DFT results

Hf3GeO8 in Cmmm
functional: evGW0@r2SCAN
calculated lowest direct bandgap: 2.864 eV

hexagonal MnCo$_{3}$ in P6$_{3}$/mmc, #194
functional: optB88-vdW
density of states within about 0.2 eV of the Fermi energy: 1.857 states/eV per atom
DOS spin polarization near E$_{F}$: -21.80 %
maximum site-projected spin moment: 2.567 Bohr magnetons
lab value: Co0.75Mn0.25 (alloy, Fm-3m): ordered moment 0.6 μB (for Co, average moment)